Calculated properties

Cs4Ca3Cl10 (I4/mmm)
functional: r2SCAN+rVV10
distance to the next valence band: 0.00 eV

C20H15NO3 (P-1)
functional: r2SCAN+rVV10
mean Bader charge (C): 0.15 e
mean Bader charge (H): 0.14 e
mean Bader charge (O): -1.24 e
mean Bader charge (N): -1.33 e

ThO2 (Fm-3m)
functional: DFT (r2SCAN)
r2SCAN gap without the coupling: 4.91 eV
measured: band gap 5.4 eV (fluorite (cubic), single crystal, spectroscopic ellipsometry)

La3Ir2Cu4 (C2/m)
functional: DFT (r2SCAN)
mean Bader basin volume (La): 21.4 Å³
mean Bader basin volume (Ir): 26.6 Å³
mean Bader basin volume (Cu): 17.6 Å³

Cs3RbAu2Bi2 (Pm)
functional: r2SCAN+rVV10
hole mass (at 15° from a): 1.1 m_e
hole mass (along b): 2.5 m_e
hole mass (at 15° from the normal to the ab plane): 2.6 m_e

NaSbTeSe (R3m)
functional: r2SCAN+rVV10 shifted to the HSE06 gap
calculated onset above band gap: 0.39 eV
onset of direct absorption at 10 per μm: 1.81 eV
direct absorption at 589 nm: 20 per μm
efficiency of an ideal solar cell 0.5 μm thick by direct absorption: 21.3 %

tetragonal tungsten bronze NaBa2Nb5O15 (P4bm)
functional: DFT (r2SCAN)
quadrupole coupling size (Ba): 50.5 MHz
highest NQR line (Ba): 26.8 MHz

TiNi9Sn2 (P4/mmm)
functional: DFT (r2SCAN)
electrons per atom (filled shells, Ti 3d): 2.9
band centre from the Fermi level (filled shells, Ti 3d): -2.64 eV
electrons per atom (filled shells, Ni 3d): 8.9
band centre from the Fermi level (filled shells, Ni 3d): -1.86 eV
electrons per atom (filled shells, Sn 5s): 1.5
band centre from the Fermi level (filled shells, Sn 5s): -8.60 eV

Pt6ZnAl (P4/mmm)
functional: DFT (r2SCAN)
electrons per atom (filled shells, Pt 5d): 9.0
band centre from the Fermi level (filled shells, Pt 5d): -3.48 eV
electrons per atom (filled shells, Zn 3d): 10
band centre from the Fermi level (filled shells, Zn 3d): -7.07 eV
electrons per atom (filled shells, Al 3p): 2.1
band centre from the Fermi level (filled shells, Al 3p): -5.05 eV

Ca4MgZn2 (R-3m)
functional: DFT (r2SCAN)
interband ε2 (3 eV): 6.0
interband ε2 (5 eV): 2.8

TiMoGaC (P-6m2)
functional: DFT (r2SCAN)
plasma frequency: 3.45 eV
rms Fermi velocity: 3.54 ×10⁵ m/s
resistivity times mean free path: 16.3 ×10⁻¹⁶ Ω m²
lowest plasma frequency: 1.96 eV
highest plasma frequency: 3.99 eV
resistivity times mean free path along best axis: 12.9 ×10⁻¹⁶ Ω m²

TlCu2Br3 (Cmcm)
functional: r2SCAN+rVV10
electron density of states mass: 0.58 m_e
effective density of conduction states at 300 K: 1.1e+19 per cm³
distance to the next conduction band: 0.44 eV
hole mass: 2.8 m_e
hole density of states mass: 4.3 m_e
effective density of valence states at 300 K: 2.2e+20 per cm³

Ti4AuGeN2 (P-6m2)
functional: DFT (r2SCAN)
wavelength (dip in reflectance): 630 nm
reflectance (dip in reflectance): 51 %

Fe7Ir (I4/mmm)
functional: DFT (r2SCAN)
states at the Fermi level: 0.59 per eV per atom

MgIn3Bi (P-1)
functional: r2SCAN+rVV10
resistivity times mean free path along worst axis: 21.1 ×10⁻¹⁶ Ω m²

Ba2BiAlO6 (R-3m)
functional: DFT (r2SCAN)
field gradient Vzz (Bi): -5.08 ×10²¹ V/m²
field gradient's asymmetry (Bi): 0.00
quadrupole coupling size (Bi): 51.8 MHz
highest NQR line (Bi): 8.63 MHz

Cd3In2Cl8 (C2/m)
functional: r2SCAN+rVV10 shifted to the HSE06 gap
onset of direct absorption at 1 per μm: 3.81 eV
calculated onset above band gap: 0.11 eV
onset of direct absorption at 10 per μm: 4.18 eV
direct absorption at 589 nm: 0.00 per μm
efficiency of an ideal solar cell 0.5 μm thick by direct absorption: 0.2 %

Ta2VGa2 (P4/mbm)
functional: DFT (r2SCAN)
electrons per atom (filled shells, Ga 4p): 2.4
band centre from the Fermi level (filled shells, Ga 4p): -3.25 eV

Ba6Rh2As (C2/m)
functional: r2SCAN+rVV10
mean Bader basin volume (Ba): 33.1 Å³
mean Bader basin volume (Rh): 44.9 Å³
mean Bader basin volume (As): 45.1 Å³

Sc4ZnC2S (P-6m2)
functional: DFT (r2SCAN)
largest spin moment within a sphere: 0.19 μB

Sr3Ce2ThAs6 (C2/m)
functional: r2SCAN+rVV10
mean Bader basin volume (Sr): 19.9 Å³
mean Bader basin volume (Ce): 20.8 Å³
mean Bader basin volume (Th): 23.3 Å³
mean Bader basin volume (As): 36.6 Å³

VCrGa (I4mm)
functional: DFT (r2SCAN)
mean electron effective mass: 4.00 m_e

Ca4EuO(BO3)3 (Cm)
functional: DFT (r2SCAN)
shear modulus: 42.6 GPa
Young's modulus: 112 GPa
Poisson ratio: 0.32
density: 3.71 g/cm³
hydrostatic bulk modulus: 105 GPa
universal anisotropy index: 0.24

Sr2Au4InSi3 (P-4m2)
functional: DFT (r2SCAN)
states at Fermi level with spin-orbit coupling: 0.36 per eV per atom